Computed values

formula  symmetry  case  theory  remark  result  experiment
NbWS2Se2  P3m1  -  PW91  -  D(E) averaged from about 0.4 eV below to about 0.4 eV above E$_F$ 0.388 states/eV per atom  -
B1 hafnium carbide  -  Sc-on-Hf substitution, substitution level 1/16  DFT-LDA  -  D(E) averaged from about 0.4 eV below to about 0.4 eV above E$_F$ 0.151 states/eV per atom  -
HfN$_6$Nb$_4$Ta  Amm2, No. 38  neutral Nb vacancy defect (site 2 of 4), 24-atom host supercell  DFT (PBEsol)  -  D(E) averaged from about 0.4 eV below to about 0.4 eV above E$_F$ 0.282 states/eV per atom  -
CGe$_5$Si$_2$  P3m1, No. 156  neutral antisite C on the Si sublattice (site 1 of 2), 32-atom host supercell  DFT (PBEsol)  -  D(E) averaged from about 0.4 eV below to about 0.4 eV above E$_F$ 0.132 states/eV per atom  -
GaAl7  R-3m  -  TPSS  -  D(E) averaged from about 0.4 eV below to about 0.4 eV above E$_F$ 0.378 states/eV per atom  -
Ga2NP  P3m1  -  DFT (PBEsol)  -  D(E) averaged from about 0.4 eV below to about 0.4 eV above E$_F$ 0.079 states/eV per atom  -
Ba$_2$NbO$_6$Ti  P4/mmm, No. 123  P-on-O substitution (next to 2 Ti), substitution level 1/24  DFT-LDA  -  D(E) averaged from about 0.4 eV below to about 0.4 eV above E$_F$ 0.185 states/eV per atom  -
alpha-tungsten disilicide  -  neutral antisite W on the Si sublattice, (001)-oriented, in-plane biaxial strain of -0.5%, supercell size 27 atoms  DFT-LDA  doubtful  D(E) averaged from about 0.4 eV below to about 0.4 eV above E$_F$ 0.323 states/eV per atom  -
HfAl3  C2/m  neutral Al vacancy (site 1 of 3), 32-atom cell  DFT (PBEsol)  -  D(E) averaged from about 0.4 eV below to about 0.4 eV above E$_F$ 0.285 states/eV per atom  -
Ge$_3$Si$_5$W$_4$  Cm, No. 8  -  DFT (PBEsol)  -  D(E) averaged from about 0.4 eV below to about 0.4 eV above E$_F$ 0.177 states/eV per atom  -
Heusler InMnNi$_2$  -  -  r2SCAN meta-GGA  -  D(E) averaged from about 0.4 eV below to about 0.4 eV above E$_F$ 0.583 states/eV per atom; spin polarization ratio near the Fermi energy -38.36 %; largest local magnetic moment (spin contribution) 3.915 μB  ordered moment = 3.7 μB (for Mn, 15 K, XMCD)
Hf$_4$N$_5$Ti  I4/mmm, No. 139  neutral Hf vacancy defect (site 2 of 2), 50-atom host supercell  DFT (PBEsol)  -  D(E) averaged from about 0.4 eV below to about 0.4 eV above E$_F$ 0.293 states/eV per atom  -
Co$_3$Mn  P4/mmm, No. 123  -  DFT (PBE)  -  D(E) averaged from about 0.4 eV below to about 0.4 eV above E$_F$ 1.123 states/eV per atom; spin polarization ratio near the Fermi energy -39.46 %; largest local magnetic moment (spin contribution) 2.963 μB  Co0.75Mn0.25 (alloy, Fm-3m): ordered moment = 0.6 μB (for Co, average moment)
AlGaNP  Pmm2, No. 25  biaxial ε$_∥$ = -0.5% on (001) ≡ {001}_tet  DFT-LDA  doubtful  D(E) averaged from about 0.4 eV below to about 0.4 eV above E$_F$ 0.052 states/eV per atom  -
C$_5$TaTi$_4$  R$\bar{3}$m, No. 166  N-on-C substitution (site 2 of 3), doped with 20% nitrogen  r2SCAN+rVV10  -  D(E) averaged from about 0.4 eV below to about 0.4 eV above E$_F$ 0.267 states/eV per atom  -
As$_2$CSc$_2$Sr$_2$  P$\bar{6}$m2, No. 187  neutral C vacancy defect, 28-atom host supercell  DFT (PBEsol)  -  D(E) averaged from about 0.4 eV below to about 0.4 eV above E$_F$ 0.500 states/eV per atom  -
Ba$_4$GeIn$_2$Mg$_2$Si$_3$  Fmm2, No. 42  -  DFT-LDA  -  D(E) averaged from about 0.4 eV below to about 0.4 eV above E$_F$ 0.482 states/eV per atom  -
Pt4Ni4Ge3Si5  Pm  Fe substituting for Ni (next to 4 Pt and 6 Si), 1 in 8  r2SCAN meta-GGA  -  D(E) averaged from about 0.4 eV below to about 0.4 eV above E$_F$ 0.254 states/eV per atom  -
GaInSb$_3$Sc  I4mm, No. 107  Cd-on-In substitution, substitution level 1/5  DFT (PBE)  -  D(E) averaged from about 0.4 eV below to about 0.4 eV above E$_F$ 0.481 states/eV per atom  -
WAs$_2$ (tungsten diarsenide)  C2/m, No. 12  neutral As vacancy defect (8-fold site), 36-atom host supercell  r2SCAN meta-GGA  -  D(E) averaged from about 0.4 eV below to about 0.4 eV above E$_F$ 0.430 states/eV per atom  -
C$_5$Nb$_2$Si$_3$  Cm, No. 8  neutral Si vacancy defect (site 1 of 2), 30-atom host supercell  DFT (PBEsol)  -  D(E) averaged from about 0.4 eV below to about 0.4 eV above E$_F$ 0.288 states/eV per atom  -
Ca$_2$Pb$_3$Sb$_3$  P$\bar{4}$m2, No. 115  -  r2SCAN meta-GGA  -  D(E) averaged from about 0.4 eV below to about 0.4 eV above E$_F$ 0.522 states/eV per atom  -
MnFe2Pd3Ni6  Pm  -  r2SCAN meta-GGA  -  D(E) averaged from about 0.4 eV below to about 0.4 eV above E$_F$ 0.526 states/eV per atom; spin polarization ratio near the Fermi energy -48.22 %; largest local magnetic moment (spin contribution) 3.783 μB  -
GeSn  Imm2, No. 44  P-on-Ge substitution (site 3 of 5), substitution level 1/15  r2SCAN+rVV10  -  D(E) averaged from about 0.4 eV below to about 0.4 eV above E$_F$ 0.132 states/eV per atom  -